{"formula": "NaBO₂ (sodium metaborate)", "sg": "R-3c, No. 167", "xc": "PBEsol", "lattice constant a [Å]": 11.906, "lattice constant c [Å]": 6.375, "lab value": "a = 11.925, c = 6.439 Å (X-ray diffraction)"}
{"formula": "LaIn₃", "sg": "Pm-3m, No. 221", "xc": "optB86b-vdW", "lattice constant a [Å]": 4.746, "lab value": "a = 4.739 Å"}
{"formula": "ErPt₃", "sg": "Pm-3m, No. 221", "xc": "r²SCAN+D3", "lattice constant a [Å]": 4.045, "lab value": "a = 4.052 Å (X-ray powder diffraction)"}
{"formula": "anatase titanium dioxide", "sg": "I4₁/amd, No. 141", "xc": "optB86b-vdW", "lattice constant a [Å]": 3.794, "lattice constant c [Å]": 9.543, "lab value": "a = 3.784, c = 9.515 Å (anatase)"}
{"formula": "zinc blende boron phosphide", "sg": "F-43m, No. 216", "xc": "r2SCAN", "lattice constant a [Å]": 4.535, "lab value": "a = 4.538 Å (zinc blende, single crystal, 100 K, single-crystal XRD)"}
{"formula": "CsCl-type TmCd", "sg": "Pm-3m", "xc": "B3LYP", "lattice constant a [Å]": 3.723, "lab value": "a = 3.663 Å (CsCl type, 298 K)"}
{"formula": "Cs₂Sb", "sg": "Pnma, No. 62", "xc": "PBE", "remark": "it relaxed far from the starting structure", "lattice constant a [Å]": 16.647, "lattice constant b [Å]": 6.542, "lattice constant c [Å]": 11.259, "lab value": "a = 15.985, b = 6.319, c = 10.995 Å (diffraction, on the paper's own axes)"}
{"formula": "LiGaS₂ (lithium thiogallate)", "sg": "Pna2₁, No. 33", "xc": "r2SCAN", "lattice constant a [Å]": 6.533, "lattice constant b [Å]": 7.868, "lattice constant c [Å]": 6.247, "lab value": "a = 6.513, b = 7.863, c = 6.218 Å (diffraction, on the paper's own axes)"}
{"formula": "Ni₂MnGa", "sg": "Fm-3m, No. 225", "xc": "HSE06", "lattice constant a [Å]": 5.863, "lab value": "a = 5.83 Å (L2_1 Heusler)"}
{"formula": "Ca₄GdO(BO₃)₃ (GdCOB)", "sg": "Cm, No. 8", "xc": "BLYP", "lattice constant a [Å]": 8.208, "lattice constant b [Å]": 16.315, "lattice constant c [Å]": 3.608, "cell angle β [degrees]": 101.26, "lab value": "a = 8.105, b = 16.032, c = 3.56 Å (295 K, powder XRD, on the paper's own axes)"}
{"formula": "B1 scandium nitride", "xc": "BEEF-vdW", "lattice constant a [Å]": 4.517, "lab value": "a = 4.505 Å (NaCl type)"}
{"formula": "trigonal lithium niobate", "xc": "r²SCAN+D3", "lattice constant a [Å]": 5.111, "lattice constant c [Å]": 13.831, "lab value": "a = 5.148, c = 13.863 Å (hexagonal axes)"}
{"formula": "skutterudite CeRu₄P₁₂", "xc": "r2SCAN", "lattice constant a [Å]": 8.060, "lab value": "a = 8.038 Å (X-ray diffraction)"}
{"formula": "rhombohedral perovskite praseodymium aluminate", "xc": "BLYP", "lattice constant a [Å]": 5.454, "lattice constant c [Å]": 13.211, "lab value": "a = 5.334, c = 12.97 Å (rhombohedral, hexagonal cell)"}
{"formula": "SrMgSnSe4", "sg": "Fdd2", "xc": "LDA", "lattice constant a [Å]": 21.302, "lattice constant b [Å]": 21.534, "lattice constant c [Å]": 13.188, "lab value": "a = 21.76, b = 21.858, c = 13.406 Å (293 K, diffraction, on the paper's own axes)"}
{"formula": "HfAu₃", "sg": "Pmmn, No. 59", "xc": "RPBE", "lattice constant a [Å]": 4.898, "lattice constant b [Å]": 6.161, "lattice constant c [Å]": 4.992}
{"formula": "SrHI₃O₉", "sg": "P2₁/c, No. 14", "xc": "rVV10", "lattice constant a [Å]": 7.116, "lattice constant b [Å]": 16.042, "lattice constant c [Å]": 7.400, "cell angle β [degrees]": 92.99}
{"formula": "cesium silver bismuth chloride double perovskite", "xc": "r²SCAN+rVV10", "lattice constant a [Å]": 10.719, "lab value": "a = 10.751 Å (single crystal, 293 K, single-crystal X-ray diffraction)"}
{"formula": "BiSbTeSe₂", "sg": "R3m, No. 160", "xc": "revPBE+D3", "lattice constant a [Å]": 4.138, "lattice constant c [Å]": 28.536, "lab value": "a = 4.16, c = 29.41 Å (powder XRD of crushed crystals)"}
{"formula": "CsVO₃ (cesium metavanadate)", "sg": "Pbcm, No. 57", "xc": "BEEF-vdW", "lattice constant a [Å]": 5.740, "lattice constant b [Å]": 12.775, "lattice constant c [Å]": 5.871, "lab value": "a = 5.393, b = 12.249, c = 5.786 Å (diffraction, on the paper's own axes)"}
{"formula": "Nb2AlC MAX phase", "sg": "P63/mmc", "xc": "revTPSS", "lattice constant a [Å]": 3.095, "lattice constant c [Å]": 13.908, "lab value": "a = 3.1, c = 13.8 Å (MAX phase)"}
{"formula": "phenacite-type lithium tungstate", "xc": "RPBE", "lattice constant a [Å]": 14.816, "lattice constant c [Å]": 9.881, "lab value": "a = 14.361 Å (trigonal, 300 K, powder XRD)"}
{"formula": "SrCu₂O₂", "sg": "I4₁/amd, No. 141", "xc": "r²SCAN+D3", "lattice constant a [Å]": 5.406, "lattice constant c [Å]": 9.793, "lab value": "a = 5.469, c = 9.826 Å (powder)"}
{"formula": "Pd₂Al", "sg": "Pnma, No. 62", "xc": "PBE", "lattice constant a [Å]": 5.480, "lattice constant b [Å]": 4.096, "lattice constant c [Å]": 7.868}
{"formula": "otavite (cadmium carbonate)", "sg": "R-3c, No. 167", "xc": "SCAN", "lattice constant a [Å]": 4.934, "lattice constant c [Å]": 16.237, "lab value": "a = 4.92, c = 16.296 Å (X-ray powder diffraction)"}
{"formula": "Sn₂P₂Se₆ (tin selenohypodiphosphate)", "sg": "P2₁/c, No. 14", "xc": "PBE", "lattice constant a [Å]": 6.964, "lattice constant b [Å]": 7.872, "lattice constant c [Å]": 12.030, "cell angle β [degrees]": 124.28, "lab value": "a = 6.81, b = 7.679, c = 11.706 Å (diffraction structure determination, on the paper's own axes)"}
{"formula": "Hf5Sn3", "sg": "P63/mcm", "xc": "LDA", "lattice constant a [Å]": 8.272, "lattice constant c [Å]": 5.599, "lab value": "a = 8.366, c = 5.708 Å (powder X-ray diffraction)"}
{"formula": "Cs2HgCl4", "sg": "Pnma", "xc": "B3LYP", "lattice constant a [Å]": 10.103, "lattice constant b [Å]": 7.967, "lattice constant c [Å]": 14.409, "lab value": "a = 9.773, b = 7.528, c = 13.373 Å (diffraction, on the paper's own axes)"}
{"formula": "antifluorite Mg2Ge", "sg": "Fm-3m", "xc": "HSE06", "lattice constant a [Å]": 6.379, "lab value": "a = 6.39 Å"}
{"formula": "Ag₂Nb(S₂)(P₂S₆)", "sg": "Pnma, No. 62", "xc": "RPBE", "remark": "it relaxed far from the starting structure", "lattice constant a [Å]": 14.370, "lattice constant b [Å]": 27.168, "lattice constant c [Å]": 7.230, "lab value": "a = 12.219, b = 26.372, c = 6.752 Å (diffraction, on the paper's own axes)"}
{"formula": "YAg2", "sg": "I4/mmm", "xc": "PBE", "lattice constant a [Å]": 3.749, "lattice constant c [Å]": 9.271, "lab value": "a = 3.701, c = 9.201 Å (MoSi2 type)"}
{"formula": "cubic lutetium dihydride", "xc": "revPBE+D3", "lattice constant a [Å]": 4.945, "lab value": "a = 5.033 Å (fluorite type)"}